Simulation summary

At the r²SCAN+rVV10 level, CaSb2F12 [P-1, #2] shows a formation energy from the elements of -2.9 eV per atom. At the r²SCAN level, BiAlRuO6 [P4_2nm, #102] shows a 1D u_rms(Bi) at 298 K of 0.055 angstrom, a 1D u_rms(Al) at 298 K of 0.062 angstrom, a 1D u_rms(Ru) at 298 K of 0.049 angstrom and a 1D u_rms(O) at 298 K of 0.073 angstrom. According to r²SCAN+U, Ba5Y8Mn4O21 [I4/m, #87] has a hull distance of 0.0 meV per atom and a mass density of 5.86 g/cm³. At the r²SCAN level, CuAlSeS [Cc] (remark: signs depend on the cell's orientation) shows a piezoelectric stress coefficient e11 of -0.13 C m⁻², a piezoelectric stress coefficient e12 of -0.02 C m⁻², a piezoelectric stress coefficient e13 of -0.02 C m⁻², a piezoelectric stress coefficient e15 of -0.10 C m⁻², a piezoelectric stress coefficient e24 of 0.10 C m⁻² and a piezoelectric stress coefficient e26 of 0.00 C m⁻². At the r²SCAN level, Ca2LaTaN4 [Pmn21] shows an average on-site force constant of Ca of 140 N/m, an average on-site force constant of La of 185 N/m, an average on-site force constant of Ta of 596 N/m and an average on-site force constant of N of 206 N/m. At the r²SCAN+rVV10 level, BPSe4 [I222] shows an average phonon frequency of the B atoms of 557 1/cm, an average phonon frequency of the P atoms of 381 1/cm and an average phonon frequency of the Se atoms of 144 1/cm. According to r²SCAN, ScSe2 [C2/m] has a percent expansion of the a axis for 1% volume expansion of 0.57, an axial strain εb (%) at a volume strain of 1% of 0.28 and a percent change in lattice parameter c per 1% change in volume of 0.20. At the r²SCAN and r²SCAN+rVV10 level, SrAg2SnSeS3 [P1, #1] shows an index of refraction (polarization at polar angle 88° from z, azimuth −131° from x) of 2.401, an index of refraction (polarization at polar angle 55° from z, azimuth 137° from x) of 2.635 and an index of refraction (polarization at polar angle 36° from z, azimuth −38° from x) of 2.721. At the r²SCAN+rVV10 level, BaAg2GeSe4 [I222, #23] shows an average phonon frequency of the Ag atoms of 73 1/cm, an average phonon frequency of the Ba atoms of 79 1/cm, an average phonon frequency of the Ge atoms of 203 1/cm and an average phonon frequency of the Se atoms of 137 1/cm. According to r²SCAN, Na2PtO2 [Immm, #71] has a V/N of 14 Å^3/atom. In the lab, it shows a volume of 13.71 Å³/atom (diffraction). According to r²SCAN, SrCa2S3 [P-3m1] has a V/N of 25 Å^3/atom. At the r²SCAN level, dolomite-type BaTi(BO3)2 [R-3, #148] (evaluated at temperature T = 300 K) shows a phonon thermal conductivity in the a direction inside one 100 nm grain of 3.2 W/m·K, a b-axis κph within one 100 nm crystallite of 3.2 W/m·K and a single-grain lattice thermal conductivity κl (c axis, 100 nm grain) of 0.82 W/m·K. According to r²SCAN+U, PbFeO(BO3) [Pnma, #62] has a root mean square displacement (RMSD) of Pb along the crystallographic a axis at 298 K of 0.100 angstrom, an rms displacement of Pb along the b axis at 298 K of 0.099 angstrom, a 298 K rms displacement ⟨u_c²⟩^(1/2) of lead atoms of 0.082 angstrom, a root mean square displacement (RMSD) of Fe along the crystallographic a axis at 298 K of 0.095 angstrom, an rms displacement of Fe along the b axis at 298 K of 0.065 angstrom and a 298 K rms displacement ⟨u_c²⟩^(1/2) of iron atoms of 0.081 angstrom. At the r²SCAN and r²SCAN+rVV10 level, C5H8ClN3 [C2/m, #12] shows a static dielectric constant ε0 of 5. According to r²SCAN, AgHf2TeO8 [Cmmm, #65] (evaluated at temperature T = 600 K) has a median mean free path of heat-carrying phonons of 17 nm, a κ-weighted median phonon speed of 2.8 km s⁻¹ and a median relaxation time of heat-carrying phonons of 4.9 ps. At the r²SCAN level, Mo2C [R-3m, #166] shows a Tc using a Morel–Anderson pseudopotential μ* of 0.10 of 3.4 K and a Tc using a Morel–Anderson pseudopotential μ* of 0.16 of 1.1 K.